Simulation summary

* AuCdF₅ (P-1), -0.75% biaxial strain in the (001) plane: PBEsol volume 16.4 Å³/atom
* GaLiCs₂F₆ (Fm-3m): r²SCAN volume 15.5 Å³/atom; vs expt.: GaLiCs2F6 (P-3m1): volume 17.20 Å³/atom (diffraction)